Calculated properties

Y3Ni2MnAl3 (No. 189), -1.5% biaxial strain in the (0001) plane by PBEsol+SOC → density of states within about 0.2 eV of the Fermi energy 0.730 states/eV per atom, maximum spin magnetic moment on a single atom 2.585 μ_B, maximum magnitude of the site-projected orbital moment 0.019 μ_B
chalcopyrite CuAlSe2 (No. 122), +0.5% uniaxial strain along [001] by DFT (PBEsol) → volume per atom 21.4 Å3/atom [observed: unstrained CuAlSe2 (I-42d): volume = 21.54 Å³/atom (diffraction)]